DFT results

When cubic SnNb3 (-2% isotropic strain within the (110) plane) is calculated with r2SCAN, the atomic volume is 18.4 Å³ per atom. As measured, unstrained SnNb3 (Pm-3n) has a volume of 18.64 Å³/atom (diffraction).
We ran MACE-MPA-0 (machine-learned potential) on BiNiBa4O8 (space group #65) (+1.5% [001] uniaxial strain) and found that its atomic volume is 17.1 Å³ per atom.
We ran PET-MAD-S 1.6+D3(BJ) (machine-learned potential) on ScSiSe3 (space group #148) (+1.5% isotropic strain within the (0001) plane) and found that its strain energy is 4.111 meV per atom and its average in-plane stress (tensile positive) is 1.783 GPa.
When MoTiCN (space group #160) (at 9 gigapascals) is calculated with PBEsol, the DOS within ~0.2 eV of EF is 0.376 states/eV per atom and the mean Fermi speed is 5.539 10⁵ m/s.
When NiAs-type PdTe is calculated with PBEsol+SOC, the DOS within ~0.2 eV of EF is 0.499 states/eV per atom and the mean Fermi speed is 5.587 10⁵ m/s.
When HfAg3NaTe4 (space group #215) is calculated with r2SCAN, the atomic volume is 32.5 Å³ per atom.
When cubic antiperovskite Sr3SiO (space group #221) is calculated with MACE-MPA-0 (machine-learned potential), the Hill shear modulus is 35.58 GPa, the Hill Young's modulus EH is 84.51 GPa, the elastic constant C11 is 90.25 GPa, the elastic constant C12 is 22.48 GPa, the elastic constant C44 is 36.76 GPa and the νH is 0.188.
When Zr3CaSrO8 (space group #8) is calculated with HSE06, the theoretical energy band gap is 5.50 eV.